Computed values

Q: What does PET-OMAD-S (machine-learned potential) give for LaAgIn₃ (space group I4mm)?
A: The atomic volume is 25.0 Å^3/atom.

Task: estimate the PET-OMat-S (machine-learned potential) result for Hf₄Co₂NiPd (space group Pmm2) (1/1 superlattice).
Answer: atomic volume 16.7 Å^3/atom

Task: estimate the HSE06 result for Y₃PAs₂ (space group I4/mmm).
Answer: atomic volume 24.0 Å^3/atom

As measured, TaSe2 (P63/mmc) has a volume of 21.75 Å³/atom (diffraction).
Q: What does HSE06+D3(BJ) give for TaSe₂ (space group R3̄m)?
A: The atomic volume is 20.4 Å^3/atom.

Q: What does PBEsol give for Ga2SbAs (space group P3m1) (1 + 1 superlattice)?
A: The atomic volume is 25.6 Å^3/atom.

Q: What does r²SCAN give for NaLiCa₂Cl₆ (space group R3) (2/2 superlattice)?
A: The atomic volume is 24.7 Å^3/atom.

Task: estimate the PBEsol result for LaCoGe₂Si (space group I4mm).
Answer: atomic volume 17.5 Å^3/atom

Task: estimate the PET-MAD-S 1.6 (machine-learned potential) result for CaCuAuSn2 (space group P2/m) (1 + 1 superlattice).
Answer: atomic volume 22.9 Å^3/atom